First-principles data

r²SCANh gives C15 HfCo2 (space group Fd-3m) a magnetization M of 0.7 μB per atom.
In the lab, As4S3 (Pnma) shows a = 11.21, b = 9.9, c = 6.58 Å (diffraction, on the paper's own axes). MS2 predicts that dimorphite (tetraarsenic trisulfide) has an a-axis length of 9.410 Å, a lattice parameter b of 8.314 Å and a c lattice constant of 10.645 Å.
GGA-PBE gives Rh2TiSn (space group I4/mmm) a formation energy of -0.7 eV per atom.
HSEsol gives B2 YCu an average volume per atom of 21 Å³/atom.
As measured, Fe7C3 (Pnma) has a volume of 9.31 Å³/atom (diffraction). GGA-PBE gives Fe7C3 (space group Pnma) an average volume per atom of 9 Å³/atom.
As measured, SrMgSnSe4 (orthorhombic) has a band gap of 1.8 eV. rev-vdW-DF2 gives SrMgSnSe4 (space group Fdd2) a calculated band gap Eg of 1.7 eV.
PBE+D3 gives jalpaite (Ag3CuS2) a formation energy of 0.0 eV per atom.
In experiments on PbCO3 (Pnma), the band gap is 4.4 eV. r²SCANh predicts that cerussite (PbCO3) (space group Pnma) has a calculated Eg^dir of 4.65 eV.
Measurements on SbF3 (Ama2) find a formation enthalpy of -915.5 kJ/mol (orthorhombic, 298 K). r²SCAN-L gives antimony trifluoride (space group Ama2, No. 40) a formation energy of -2.4 eV per atom.
Measurements on NaBr (Fm-3m) find a Debye temperature of 225 K (measured at about half the Debye temperature). B3LYP gives B1 sodium bromide a Debye temperature of 210 K.
GGA-PBEsol gives Nb3Se5Cl7 (space group P21/m, No. 11) a formation energy of -1.1 eV per atom.
When CuInS2 (I-42d) is measured, the Debye temperature is 273 K (roquesite, extrapolated to 0 K). GGA-PBEsol predicts that chalcopyrite copper indium sulfide (space group I-42d, No. 122) has a P-wave velocity of 4.80 km/s, a S-wave velocity VS of 2.35 km/s and a Debye temperature of 282 K.
Experiment gives LiMgVO4 (Cmcm) a static permittivity of 9.1 (microwave dielectric measurement). revPBE+D3 predicts that LiMgVO4 (space group Cmcm) has an εs of 9.
In experiments on NaAsSe2 (Pbca), the volume is 26.13 Å³/atom (diffraction). OFR2 gives NaAsSe2 (space group Pbca) an average volume per atom of 26 Å³/atom.
Experimentally, CaMgSi (Pnma) has a band gap of 0.26 eV (photoemission). r²SCAN+rVV10 predicts that CaMgSi (space group Pnma) has a calculated Eg^dir of 0.14 eV.
Measurements on Y2O3 (Ia-3) find a formation enthalpy of -1907 kJ/mol (298 K). r²SCAN+D4 gives cubic yttrium oxide a formation energy of -3.9 eV per atom.
Experimentally, NiTiO3 (R-3) has an ordered moment of 2.25 μB (powder, for Ni, neutron diffraction). revPBE gives ilmenite nickel titanate a spin moment at the Ni site of 1.52 Bohr magnetons.
HSE06, corrected for spin-orbit coupling gives Tl2TeBr6 (space group P4/mnc, No. 128) a formation energy of -0.6 eV per atom.
Experiment gives SrCN2 (phase not stated) a formation enthalpy of -72.5 kcal/mol, or -0.786 eV/atom (298 K). B3LYP predicts that β-strontium cyanamide has a formation energy of -0.9 eV per atom.
In the lab, Ca2Ge (P63mc) shows a volume of 31.39 Å³/atom (diffraction). GGA-PBE gives dicalcium germanide (space group Pnma, No. 62) an average volume per atom of 28 Å³/atom.
r²SCAN0 gives AlB2-type tantalum diboride (space group P6/mmm, No. 191) a C33 of 511 GPa, a C44 of 234 GPa and a C66 of 269 GPa.
In the lab, PtS2 (P-3m1) shows a = 3.544, c = 5.029 Å (CdI2 type). r²SCAN0 gives 1T-platinum disulfide an a-axis length of 3.511 Å and a c lattice constant of 5.818 Å.
Experiment gives Gd (P63/mmc) a shear modulus of 22.3 GPa, a Young's modulus of 55.5 GPa, a Poisson's ratio of 0.259 (hcp, 300 K), a C11 of 67.83 GPa (single crystal, 300 K), a C12 of 25 GPa (α, hcp, single crystal, 298 K, adiabatic) and a C13 of 21.3 GPa (α, hcp, single crystal, 298 K, adiabatic). BLYP predicts that hcp gadolinium has a rigidity modulus μ of the isotropic aggregate of 20.2 GPa, a tensile modulus (isotropic) of 50.3 GPa, a Poisson's ratio of a randomly oriented polycrystal of 0.243, a C11 of 61.7 GPa, a C12 of 21.5 GPa and a C13 of 15.4 GPa.
Experiment gives Ni3S2 (R32) a volume of 13.50 Å³/atom (diffraction). B3LYP gives nickel subsulfide (space group R32, No. 155) an average volume per atom of 14 Å³/atom.
B3LYP predicts that cubic perovskite potassium manganese fluoride (space group Pm-3m, No. 221) has a formation energy of -3.1 eV per atom.
In the lab, Mo5Si3 (I4/mcm) shows a = 9.59, c = 4.87 Å (D8m). GGA-PBEsol gives tetragonal Mo5Si3 (space group I4/mcm) an a-axis length of 9.609 Å and a c lattice constant of 4.871 Å.
In experiments on YPt3 (Pm-3m), a = 4.075 Å (ordered Cu3Au type). revPBE predicts that L12 YPt3 (space group Pm-3m, No. 221) has an a-axis length of 4.144 Å.
Measurements on YbAl2 (Fd-3m) find a = 7.884 Å (powder XRD). MS2 predicts that ytterbium dialuminide (space group Fd-3m, No. 227) has an a-axis length of 7.788 Å.
In experiments on KCl (Fm-3m), the shear modulus is 10 GPa (cubic, polycrystal, 293 K), the Young's modulus is 24 GPa (298 K, forged single crystal), the Poisson's ratio is 0.27 (cubic, polycrystal, 293 K), the C11 is 40.7 GPa (cubic, 298 K) and the C12 is 6.8 GPa (single crystal, 298 K). r²SCAN0 predicts that rock salt potassium chloride (space group Fm-3m, No. 225) has a rigidity modulus μ of the isotropic aggregate of 10.5 GPa, a tensile modulus (isotropic) of 26.6 GPa, a Poisson's ratio of a randomly oriented polycrystal of 0.267, a C11 of 45.3 GPa, a C12 of 5.9 GPa and a C13 of 5.9 GPa.
GGA-PBE predicts that Pb3Bi(PO4)3 (space group Cc, No. 9) has an a-axis length of 10.591 Å, a lattice parameter b of 14.955 Å, a c lattice constant of 9.157 Å and an angle β between lattice vectors a and c of 125.28 degrees.
Experiment gives Y3Fe5O12 (Ia-3d) a C44 of 76.4 GPa (garnet, single crystal, 298 K, adiabatic). r²SCANh predicts that Y3Fe5O12 (space group Ia-3d) has a C33 of 277 GPa, a C44 of 78.3 GPa and a C66 of 78.3 GPa.
When CoPdO2 (R-3m) is measured, the bulk modulus is 224 GPa (3-layer polytype, powder, high-pressure XRD to 10 GPa). LAK predicts that delafossite palladium cobaltate has a compression modulus of 197 GPa.